First-principles data

Q: What does r2SCAN+U give for ZnCo3Fe8O16 (space group Cm)?
A: The maximum on-site magnetic moment is 3.97 μ_B, the Js is 0.74 T and the energy by which FM order is favored over the best competing order is -171 meV per magnetic atom.

Q: What does r²SCAN give for orthorhombic NiGe (space group Pnma)?
A: The calculated VBM–CBM gap is 0.00 eV.

Q: What does r2SCAN+U give for hexagonal BaCoO3?
A: The calculated minimum direct band gap is 1.44 eV.

Q: What does r²SCAN give for a neutral vacancy on the O sublattice in MnTaO4 (space group P-1)?
A: The total magnetic moment change ΔM upon vacancy formation is 2 μ_B.

Q: What does HSE06+D3 give for Mg8In7SbSe16S4 (space group P3m1)?
A: The calculated VBM–CBM gap is 0.95 eV.

Q: What does r²SCAN give for Pd2ZnSi (space group Cmcm)?
A: The atomic volume is 14.2 Å³ per atom.

Q: What does r²SCAN give for a (103)-oriented CaCo2Si3 surface (space group I4/mmm) (no spin)?
A: The WF is 4.12 eV.

Q: What does HSE06 give for Sr5Ta4O15 (space group P-3m1)?
A: The calculated minimum direct band gap is 4.48 eV.
Experiment gives it a band gap of 4.75 eV (powder).

Task: estimate the r2SCAN+U result for a (001)-oriented CaV4O9 surface (space group P4/n).
Answer: ΔE_ads(H2O) at a metal/metalloid cation site -0.87 eV, ΔE_ads(NH3) at a metal/metalloid cation site -0.92 eV and H2O adsorption energy minus NH3 adsorption energy on a metal/metalloid cation 0.05 eV

Task: estimate the r²SCAN result for CuHg2AlTe4 (space group I-42m).
Answer: calculated VBM–CBM gap 0.44 eV

Q: What does BEEF-vdW against the same mixture relaxed again give for La3InC (space group Pm-3m) (compare: mixture)?
A: The BEEF-vdW energy relative to the mixture of competing phases is 13 meV atom⁻¹.

Q: What does r²SCAN give for the (212) surface of TaRuPd2 (space group P4/mmm)?
A: The WF is 4.49 eV.

Task: estimate the HSE06 result for ordered CdSn0.5Si0.5P2 (space group I-4).
Answer: calculated minimum direct band gap 1.98 eV, crystallographic density Dx 4.41 g/cm^3 and energy above the convex hull of competing phases 4 meV atom⁻¹

Task: estimate the r²SCAN result for Ca16AuSi7O32 (space group Cm) (remark: the magnetic order is undecided).
Answer: net magnetic moment μ 0.05 Bohr magnetons per atom

Task: estimate the r²SCAN result for Al8As7N (space group F-43m).
Answer: bulk elastic modulus 81 GPa

Task: estimate the r2SCAN+rVV10 result for La4AsTe7 (space group P-4m2).
Answer: atomic volume 30.9 Å³ per atom

Q: What does HSE06+D3 give for MgSnAsP (space group I212121)?
A: The calculated VBM–CBM gap is 1.91 eV.

Q: What does r2SCAN+rVV10 give for AlI3Cl6 (space group C2/c)?
A: The formation energy is -0.89 eV per atom.

Q: What does a thermal average over PBEsol's bands (fitted to HSE06's, with spin-orbit coupling) give for ordered Mg0.75Zn0.25Se (space group P-43m) (carriers: holes)?
A: The hole conductivity effective mass (HSE06 bands) is 1.172 m0.

Task: estimate the r2SCAN+rVV10 result for ScTe3 (space group Cmcm).
Answer: net magnetic moment μ 0.00 Bohr magnetons per atom

Q: What does the study of doping limits (r2SCAN, against HSE06's band edges) give for AgAlSnS4 (space group I-4)?
A: The n-type doping limit below the CBM is 0.66 eV and the EF − EV at the p-type doping limit is 0.94 eV.

Q: What does r²SCAN give for a (331)-oriented half-Heusler MgPtSb surface (space group F-43m)?
A: The surface formation energy is 0.99 J/m2.

Task: estimate the r²SCAN result for the (211) surface of ZrVW (space group Imma).
Answer: WF 3.79 eV

Q: What does r²SCAN give for SrCu4P3 (space group P4/mmm)?
A: The crystallographic density Dx is 5.88 g/cm^3, the energy above the convex hull of competing phases is 9 meV atom⁻¹, the E_coh is 3.90 eV per atom and the density of states at the Fermi level is 0.28 per eV per atom.

Task: estimate the r²SCAN result for Ta3Ge (space group P42/n).
Answer: formation energy of the most stable exchange antisite pair 4.06 eV

Q: What does PBEsol give for ThGe (space group Fm-3m)?
A: The crystallographic density Dx is 9.31 g/cm^3, the energy above the convex hull of competing phases is -39 meV atom⁻¹ and the density of states at the Fermi level is 0.32 per eV per atom.
In experiments on it, the density is 9.17 g/cm³ (NaCl type, X-ray).

Q: What does r2SCAN+rVV10 give for Sr2CdWO6 (space group P21/c)?
A: The atomic volume is 13.5 Å³ per atom.

Q: What does r2SCAN+rVV10 give for Sm2(CN2)3 (space group R-3c)?
A: The bulk elastic modulus is 81 GPa.

Q: What does HSE06 give for Na2GeS3 (space group P21/c)?
A: The calculated minimum direct band gap is 3.66 eV, the calculated band gap with SOC is 3.65 eV, the crystallographic density Dx is 2.48 g/cm^3 and the energy above the convex hull of competing phases is -11 meV atom⁻¹.
As measured, it has a density of 2.6 g/cm³ (monoclinic, calculated from lattice parameters, X-ray).

Q: What does r²SCAN give for Y11Ni4In9 (space group Cmmm)?
A: The G is 37 GPa and the modulus of elasticity in tension is 95 GPa.

Task: estimate the r2SCAN+U result for Mn7Si3O14 (space group P21).
Answer: bulk elastic modulus 114 GPa

Q: What does r2SCAN+rVV10 give for La3InTe6 (space group Pnnm)?
A: The atomic volume is 33.1 Å³ per atom.